First-principles data

Crystal, Symmetry, Case, Method, Remark, Result, expt.
monoclinic WO₃, P2₁/c, -, HSE, doubtful; without LO-TO splitting, highest zone-center phonon 1115 cm⁻¹, -
Rb₄SeTe, R3̄m, -, HSE, without LO-TO splitting, highest zone-center phonon 101 cm⁻¹, -
AlAgSeS, P3m1, -, r2SCAN+SOC, -, hole mass (harmonic mean over directions) 0.527 m_e, -
MgO2, Pa-3, -1% biaxial strain in the (001) plane, r²SCAN, -, lowest optical phonon at the zone centre (negative if imaginary) 224.7 cm⁻¹; mean electronic relative permittivity 2.852; long-wavelength refractive index (mean over directions) 1.689, -
MgCd₂HgSe₄, I4̄2m, -, r²SCAN, doubtful: two programs disagree under PBEsol, lattice thermal conductivity along the c axis at 300 K 1.872 W/(m K), -
AgZnAlSe₃, Cm, -, HSE, -, lowest optical phonon at the zone centre (negative if imaginary) 41.45 cm⁻¹, -
Pb₂AlNbO₆, Fm3̄m, -, LDA, -, computed band gap 2.5 eV, -
BeCN2, I-4m2, +1.5% biaxial strain in the (001) plane, r²SCAN, -, "energy relative to the unstrained cell 2.153 meV/atom; mean in-plane stress, positive in tension 2.768 GPa", -
SnSi₂Ge₃, Cm, +2% biaxial strain in the (001) plane, r²SCAN, -, "energy relative to the unstrained cell 8.647 meV/atom; mean in-plane stress, positive in tension 2.854 GPa", -
LaPtI, P3̄m1, +1.5% biaxial strain in the (0001) plane, HSE06+D3, -, lowest optical phonon at the zone centre (negative if imaginary) 40.76 cm⁻¹, -
Zn₄SSeTe₂, I4̄2m, -, GGA-PBEsol, -, bulk modulus 59 GPa, -
AlB2-type YB₂, -, -, GGA-PBEsol, -, volume 12 Å³ per atom, volume 12.12 Å³/atom (diffraction)